First-principles data

At the LDA level, AlN2Y (space group P3m1) (-1% biaxial strain in the (0001) plane) shows a volume of 13.7 Å³ per atom.

At the LDA level, rock-salt AsLa (space group Fm-3m) shows a volume of 27.9 Å³ per atom. In the lab, it shows a volume of 28.72 Å³/atom (diffraction).

According to PBEsol, TaWAl6 (space group Cmmm) has a volume of 15.2 Å³ per atom.

At the PBEsol level, AlBaHSi (space group P3m1) (-2.4% uniaxial strain along [0001]) shows a volume of 20.0 Å³ per atom.

According to PBE, B2 AlPt (space group Pm-3m) has a volume of 14.7 Å³ per atom.

According to r2SCAN, VZrTi2N2 (space group Amm2) has a volume of 12.7 Å³ per atom.

At the PBEsol level, AlB2-type B2Ta (space group P6/mmm) shows a volume of 9.0 Å³ per atom. Experimentally, it has a volume of 8.90 Å³/atom (diffraction).

At the AM05 level, CoGe (space group Pm-3m) shows a volume of 11.9 Å³ per atom.

At the r2SCAN level, rock-salt LaS (space group Fm-3m) (-1.6% biaxial strain in the (001) plane) shows a volume of 24.8 Å³ per atom. As measured, unstrained LaS (Fm-3m) has a volume of 25.08 Å³/atom (diffraction).

According to PBEsol, BeTe (space group F-43m) has a volume of 22.1 Å³ per atom.

At the GFN1-xTB (tight binding) level, AsB2N (space group P-4m2) shows a volume of 9.6 Å³ per atom.

At the PBE+D3(BJ) level, KLiI2 (space group P4/mmm) shows a volume of 35.7 Å³ per atom.